Simulation summary

Calculations on Mg2SnZnO4 in P2/m (8 GPa) with DFT-PBEsol (remark: doubtful) yield an orientationally averaged effective hole mass (harmonic average) of 0.960 m_0.
With r²SCAN+D3(BJ), we obtain for TiSnTaS6 in P3m1 (+1% uniaxial strain parallel to [11-20]) an average volume per atom of 21 Å³ per atom.
With DFT-PBEsol, we obtain for GaTaO4 in C2/m a theoretical band gap of 4.1 eV. Experimentally, GaTaO4 (P2/c) has a band gap of 4.61 eV (powder, diffuse reflectance).
Calculations on VSnS3Se in Ima2 (-2% isotropic strain within the (001) plane) with DFT-r2SCAN yield an average volume per atom of 22 Å³ per atom.
With DFT-PBEsol, we obtain for MnPtRuSn in F-43m (4 GPa) an average volume per atom of 15 Å³ per atom.
With SevenNet-0+D3(BJ) (machine-learned potential), we obtain for C8H16N2O8S2 in P-1 (4 GPa) (remark: doubtful: it relaxed to a cell whose proportions differ from the given one's by over 8%; without LO-TO splitting) a highest-frequency Γ mode without LO–TO splitting of 3224 cm^-1.
With DFT-r2SCAN, we obtain for B20 chromium monosilicide (+3% isotropic strain within the (110) plane) a calculated density of 5.397 g/cc, an average distance from each atom to its closest neighbor of 2.312 Å, a minimum first-shell distance around Cr of 2.289 Å, a d_max from Cr to its first coordination shell of 2.893 Å and a strain perpendicular to the (110) plane of -1.876 %. Measurements on unstrained CrSi (P213) find a density of 5.43 g/cm³ (pycnometry).
With DFT-PBEsol, we obtain for CuGe4Se3Te2 in I4mm (3 GPa) an average volume per atom of 21 Å³ per atom.
Calculations on CaIrSn2 in Cmcm (+4.5% [010]/[001] shear strain) with PET-OMat-S (machine-learned potential) yield an E(ε) − E(0) of 4.408 meV/atom and a shear stress σ_s of 1.332 GPa.
With HSE06+D3(BJ), we obtain for C16H22Br6F2N2Sn in P-1 (remark: doubtful: the cell isn't fully relaxed) a theoretical band gap of 3.3 eV. Experiment gives it an optical gap of 2.58 eV.
With HISS, we obtain for C4H7I2NS2 in Cc a theoretical band gap of 3.6 eV.
With HSE06+D3, we obtain for C4H20B4Cl2N2O6 in P-1 (+1.6% uniaxial strain parallel to [010]) an average volume per atom of 9 Å³ per atom.
With r²SCAN+D3(BJ), we obtain for C6H12N2PdS4 in P-1 an orientationally averaged effective hole mass (harmonic average) of 2.494 m_0.
Calculations on CN6O in Pnma (+2.25% isotropic strain within the (001) plane) with HSE06+D3(BJ) yield a theoretical band gap of 4.9 eV.
Calculations on Si (silicon) in C2/m (+3.6% isotropic strain within the (010) plane) with rSCAN yield a theoretical band gap of 0.8 eV. As measured, unstrained Si (diamond structure, Fd-3m) has a band gap of 1.1 eV (0 K).
Calculations on ZrAuGa in P-6m2 with OFR2 yield a density of states within about 0.4 eV of the Fermi energy of 0.349 states/eV per atom.